In the lab, PtSb (P63/mmc) shows a volume of 20.10 Å³/atom (diffraction). We ran GGA-PBEsol on PtSb (F-43m) and found that its mean atomic volume is 26.0 Å³ per atom. When In3AlP3Sb (Amm2) is calculated with LDA, the E_form is -0.23 eV atom⁻¹.